Simulation summary

Calculations on ZnZrNb2O8 (P2) with r²SCAN+rVV10 yield a cell volume per atom of 11.5 Å^3/atom. Experimentally, Fe3Ge (Fm-3m) has a saturation moment per atom of 1.323 μB (saturation magnetisation). Calculations on Fe3Ge (Fm-3m) with r2SCAN yield a total magnetic moment per atom of 1.79 μ_B/atom.